Calculated properties

1. Rh₂NiHf (P4/mmm): DFT-r2SCAN largest atom-resolved magnetic moment 0.63 μB, magnetisation μ0M 0.20 T, magnitude of the spin polarisation P at the Fermi energy 1 %, min(E_non-FM) − EFM 14 meV per magnetic atom
2. ReAl₃₁O₄₈ (R3): DFT-r2SCAN (remark: the magnetic order is undecided) largest atom-resolved magnetic moment 0.95 μB, magnetisation μ0M 0.03 T, min(E_non-FM) − EFM 0.0 meV per magnetic atom
3. GaCu₂S₃ (Cc): DFT-HSE06 largest atom-resolved magnetic moment 0.22 μB, magnetisation μ0M 0.09 T
4. V₂Ti₃Ge₃ (P6₃/mcm): r2SCAN+rVV10 largest atom-resolved magnetic moment 1.06 μB, magnetisation μ0M 0.00 T, magnitude of the spin polarisation P at the Fermi energy 0.00 %, min(E_non-FM) − EFM -46 meV per magnetic atom
5. Sc5Te3 (P63/mcm): r2SCAN+rVV10 largest atom-resolved magnetic moment 0.20 μB, magnetisation μ0M 0.00 T, magnitude of the spin polarisation P at the Fermi energy 0.00 %, min(E_non-FM) − EFM -6 meV per magnetic atom
6. AlFe₈ (R-3): DFT-r2SCAN largest atom-resolved magnetic moment 2.76 μB, magnetisation μ0M 2.20 T, magnitude of the spin polarisation P at the Fermi energy 34 %, min(E_non-FM) − EFM 253 meV per magnetic atom
7. V₂SiO₅ (Fddd): DFT-r2SCAN largest atom-resolved magnetic moment 1.43 μB, magnetisation μ0M 0.00 T, min(E_non-FM) − EFM -73 meV per magnetic atom
8. Mn2Te3O8 (C2/c): r2SCANh largest atom-resolved magnetic moment 4.16 μB, magnetisation μ0M 0.00 T, min(E_non-FM) − EFM -14 meV per magnetic atom
9. Pd₂₄Co₇Zr (Pm-3m): DFT-r2SCAN (remark: the magnetic order is undecided) largest atom-resolved magnetic moment 2.40 μB, magnetisation μ0M 0.08 T, magnitude of the spin polarisation P at the Fermi energy 12 %, min(E_non-FM) − EFM -20 meV per magnetic atom
10. V₃TiO₉ (C2/m): r2SCAN+U (remark: the magnetic order is undecided) largest atom-resolved magnetic moment 0.70 μB, magnetisation μ0M 0.08 T, min(E_non-FM) − EFM 0.0 meV per magnetic atom
11. Mo₇IrSe₁₆ (P1): r2SCAN+rVV10 largest atom-resolved magnetic moment 0.44 μB, magnetisation μ0M 0.00 T, min(E_non-FM) − EFM -6 meV per magnetic atom
12. AlCuGd (P-62m): DFT-r2SCAN largest atom-resolved magnetic moment 7.19 μB, magnetisation μ0M 1.55 T, magnitude of the spin polarisation P at the Fermi energy 4 %, min(E_non-FM) − EFM 13 meV per magnetic atom; vs measured: saturation moment per atom 2.33 μB (Fe2P type, printed per rare-earth atom)
13. rutile cobaltous fluoride: DFT-r2SCAN largest atom-resolved magnetic moment 2.59 μB, magnetisation μ0M 0.00 T, min(E_non-FM) − EFM -16.4 meV per magnetic atom; vs measured: ordered moment 2.57 μB (for Co, at a low temperature)
14. Ta₈Ga₇MnF₄₈ (P1): PBE0 (remark: the magnetic order is undecided) largest atom-resolved magnetic moment 4.34 μB, magnetisation μ0M 0.05 T
15. Ti4V3Mn5 (Amm2): DFT-r2SCAN largest atom-resolved magnetic moment 2.53 μB, magnetisation μ0M 0.28 T, magnitude of the spin polarisation P at the Fermi energy 2 %
16. UNiGa5 (P4/mmm): DFT-r2SCAN largest atom-resolved magnetic moment 2.15 μB, magnetisation μ0M 0.00 T, magnitude of the spin polarisation P at the Fermi energy 0.00 %, min(E_non-FM) − EFM -117 meV per magnetic atom
17. Fe₇Hf₂ (C2/m): DFT-r2SCAN largest atom-resolved magnetic moment 2.71 μB, magnetisation μ0M 1.48 T, magnitude of the spin polarisation P at the Fermi energy 14 %, min(E_non-FM) − EFM 79 meV per magnetic atom
18. Fe₂YBaO₅ (Pmma): DFT-HSE06 largest atom-resolved magnetic moment 3.78 μB, magnetisation μ0M 0.00 T, min(E_non-FM) − EFM -164 meV per magnetic atom
19. AlCoFe₂ (Immm): DFT-r2SCAN largest atom-resolved magnetic moment 2.70 μB, magnetisation μ0M 1.58 T, magnitude of the spin polarisation P at the Fermi energy 39 %, min(E_non-FM) − EFM 96 meV per magnetic atom
20. MoMg₁₅Si₁₆O₄₈ (Cm): DFT-r2SCAN (remark: the magnetic order is undecided) largest atom-resolved magnetic moment 1.09 μB, magnetisation μ0M 0.04 T, min(E_non-FM) − EFM 0.0 meV per magnetic atom
21. GaMoSi (Cmcm): DFT-r2SCAN largest atom-resolved magnetic moment 0.44 μB, magnetisation μ0M 0.00 T, magnitude of the spin polarisation P at the Fermi energy 0.00 %, min(E_non-FM) − EFM -19.2 meV per magnetic atom
22. PdNi₈Zn₇O₁₆ (R-3m): r2SCAN+U largest atom-resolved magnetic moment 1.69 μB, magnetisation μ0M 0.08 T
23. Al₂CoFe₄ (R-3m): DFT-r2SCAN largest atom-resolved magnetic moment 2.80 μB, magnetisation μ0M 1.54 T, magnitude of the spin polarisation P at the Fermi energy 50 %, min(E_non-FM) − EFM 8 meV per magnetic atom
24. ZnCo7B16O32 (C2): r2SCAN+U largest atom-resolved magnetic moment 2.63 μB, magnetisation μ0M 0.08 T, min(E_non-FM) − EFM -5 meV per magnetic atom